NaAgClBr (space group R3m), -0.75% biaxial strain in the (0001) plane / PBE+D3 / theoretical band gap 2.28 eV
alpha-Zr (space group P63/mmc) / r2SCAN / density of states within about 0.2 eV of the Fermi level 0.844 states/eV per atom / mean Fermi velocity 3.418 10⁵ m/s / energy relative to the bcc structure -117.2 meV/atom
CdCu3Sn2O8 (space group Imm2) / MACE-MPA-0 (machine-learned potential) / bulk modulus 105 GPa
AuPdSn2 (space group P-3m1) / PBE / formation energy -0.35 eV per atom
Co2FeTl (space group Fm-3m) / PBE / magnetic moment 1.31 μB per atom
NiAg (space group P-6m2) / LDA / formation energy 0.30 eV per atom
cubic HgTe / PET-MAD-S 1.6+D3(BJ) (machine-learned potential) / shear modulus (Hill average) 8.52 GPa / Young's modulus (Hill average) 23.90 GPa / elastic constant C11 45.33 GPa / elastic constant C12 38.37 GPa / elastic constant C44 15.29 GPa / Poisson's ratio (Hill average) 0.402; vs expt.: shear modulus = 14.7 GPa, Young's modulus = 39.4 GPa (290 K, Hill average from single-crystal stiffnesses), C11 = 53.6 GPa (zinc blende, 300 K), C12 = 38.1 GPa (zincblende, 290 K), C44 = 20.4 GPa (single crystal, 290 K), Poisson's ratio = 0.35 (290 K, Hill average from single-crystal stiffnesses)
rock-salt InN, +1.6% (001) biaxial strain / MACE-MPA-0 (machine-learned potential) / volume 13.2 Å³ per atom; vs expt.: unstrained InN (P63mc): volume = 15.39 Å³/atom (diffraction)
CdZnSe2 (space group Cm) / PBE0@PBE / theoretical smallest direct gap 2.403 eV; vs expt.: CdZnSe2 (alloy, F-43m): band gap = 2.1 eV (experimental value quoted from Adachi's 2009 compilation)
Li2ZnTiH8 (space group P-1), -1.5% [001] uniaxial strain / PBE0 / theoretical band gap 3.08 eV
Li4C2PN3 (space group Amm2), +2.4% [001] uniaxial strain / PBEsol / longest distance from C to its first shell of neighbours 1.245 Å / mean transverse strain -1.060 %
Sr2PbHfO6 (space group Pmm2) / PBE (remark: doubtful) / hole mass (harmonic mean over directions) 1.753 m_e
LiZnP (space group F-43m) / CHGNet 0.3.0 (machine-learned potential) (remark: without LO-TO splitting) / highest zone-center phonon 197 cm⁻¹; vs expt.: highest zone-centre phonon = 363 cm⁻¹ (Raman scattering)
tetragonal SrC2 (space group I4/mmm) / PBEsol+D4 / theoretical band gap 1.36 eV
Cs2NiF6 (space group Fm-3m) / PBE (remark: without LO-TO splitting) / highest zone-center phonon 592 cm⁻¹
rhombohedral Al4C3 (space group R-3m), +1.6% (0001) biaxial strain / HSE06@PBE / theoretical smallest direct gap 2.955 eV